Within LDA, 1T-TiSe2 [P-3m1] is found to have a computed band gap of 0.00 eV. As measured, it has a band gap of 0.07 eV (1T, normal state (1x1x1), 300 K, earlier equilibrium experiments).